Simulation summary

Experimentally, undoped HgO (Pnma) has a band gap of 2.2 eV (at an unstated temperature). With HSE06@PBE, we obtain for N substituting for O in HgO [P3221] (under -0.75% of biaxial strain in the (0001) plane, 1 in 12) a computed widest gap in the density of states around E<sub>F</sub> of 1.626 eV, a computed energy gap between occupied and unoccupied states of 1.626 eV, a total spin moment per cell of 1 μ_B and a maximum site-projected spin moment of 0.277 μ_B. When undoped Si3N4 (amorphous) is measured, the band gap is 5.0 eV (approximate value). With r2SCAN meta-GGA, we obtain for O substituting for N (site 1 of 2) in beta-Si3N4 [P63/m] (1 in 16) a computed widest gap in the density of states around E<sub>F</sub> of 4.219 eV and a computed energy gap between occupied and unoccupied states of 0.000 eV. In experiments on SrSiN2 (P21/c), the band gap is 4.2 eV (powder, diffuse reflectance). With HSE06@PBE, we obtain for monoclinic SrSiN<sub>2</sub> [P2<sub>1</sub>/c, monoclinic] a computed widest gap in the density of states around E<sub>F</sub> of 4.294 eV and a computed energy gap between occupied and unoccupied states of 4.294 eV. With HSE06 hybrid DFT, we obtain for a V<sub>Te</sub> (q = 0) center in a sheet of WSeTe (supercell of 36 atoms) a computed widest gap in the density of states around E<sub>F</sub> of 1.614 eV and a computed energy gap between occupied and unoccupied states of 1.614 eV. Experiment gives MgGeN2 (Pna21) a band gap of 4.28 eV (film, optical transmittance). With mBJ, we obtain for a V<sub>Mg</sub> (q = 0) center in rhombohedral magnesium germanium nitride [R-3m, rhombohedral] (supercell of 28 atoms) a computed widest gap in the density of states around E<sub>F</sub> of 3.922 eV and a computed energy gap between occupied and unoccupied states of 0.000 eV. With HSE06+D3(BJ), we obtain for an O<sub>F</sub> center (1-fold site) in tetragonal tin(IV) fluoride [I4/mmm, tetragonal] (5% O-doped, under +0.8% (001) epitaxial strain) (remark: doubtful) a computed widest gap in the density of states around E<sub>F</sub> of 3.188 eV. With GGA-PBE, we obtain for a V<sub>Mg</sub> (q = 0) center in rhombohedral InGaMgO<sub>4</sub> [R3m, rhombohedral] (supercell of 28 atoms) a computed widest gap in the density of states around E<sub>F</sub> of 1.537 eV and a computed energy gap between occupied and unoccupied states of 0.000 eV. Calculations on a neutral Se vacancy in Cd4SSeTe2 [P3m1] (32-atom cell) with HSE06 hybrid DFT yield a computed widest gap in the density of states around E<sub>F</sub> of 1.425 eV and a computed energy gap between occupied and unoccupied states of 1.425 eV. As measured, undoped Mg2Ge (cubic, Fm-3m) has a band gap of 0.55 eV. Calculations on a Sn<sub>Ge</sub> center in cubic magnesium germanide (1 in every 8 substituted) with r2SCAN meta-GGA yield a computed widest gap in the density of states around E<sub>F</sub> of 0.274 eV and a computed energy gap between occupied and unoccupied states of 0.274 eV. As measured, AlAs (F-43m) has a band gap of 2.16 eV (approximate). Calculations on zinc-blende AlAs [F-43m] with PBE+D3 yield a computed widest gap in the density of states around E<sub>F</sub> of 1.497 eV and a computed energy gap between occupied and unoccupied states of 1.497 eV. In the lab, WMoS2Se2 (alloy, P63/mmc) shows an optical gap of 1.74 eV (nanostructure, UV-Vis absorbance). With B3LYP, we obtain for In substituting for Mo in WMoS2Se2 [P3m1] (1 in 4) (remark: doubtful: the moment doesn't fit the electron count, so bands are partly filled on this k-mesh) a computed widest gap in the density of states around E<sub>F</sub> of 0.343 eV, a computed energy gap between occupied and unoccupied states of 0.000 eV, a total spin moment per cell of 1.5 μ_B and a maximum site-projected spin moment of 0.249 μ_B. With PBE+D3(BJ), we obtain for a F<sub>Cl</sub> center (site 1 of 2) in tetragonal Rb<sub>4</sub>HCl<sub>3</sub> [P4/mmm, tetragonal] (1 in every 12 substituted) a computed widest gap in the density of states around E<sub>F</sub> of 3.301 eV and a computed energy gap between occupied and unoccupied states of 3.301 eV. With GGA-PBEsol, we obtain for rhombohedral Sc<sub>2</sub>InAlO<sub>6</sub> [R3, rhombohedral] a computed widest gap in the density of states around E<sub>F</sub> of 3.793 eV and a computed energy gap between occupied and unoccupied states of 3.793 eV. When TlPbI3 (Cmcm) is measured, the band gap is 2.3 eV. Calculations on orthorhombic thallium lead iodide [Cmcm, orthorhombic] with GGA-PBEsol yield a computed widest gap in the density of states around E<sub>F</sub> of 1.954 eV and a computed energy gap between occupied and unoccupied states of 1.954 eV. When RuAsP (phase not stated) is measured, the optical gap is 0.8 eV (298 K, approximate, sintered powder, diffuse reflectance). With SCAN, we obtain for RuAsP [Pmn21] a computed widest gap in the density of states around E<sub>F</sub> of 0.559 eV and a computed energy gap between occupied and unoccupied states of 0.559 eV. Calculations on double perovskite Ba2MgWO6 [Fm-3m] with r2SCAN meta-GGA yield a computed widest gap in the density of states around E<sub>F</sub> of 3.283 eV and a computed energy gap between occupied and unoccupied states of 3.283 eV.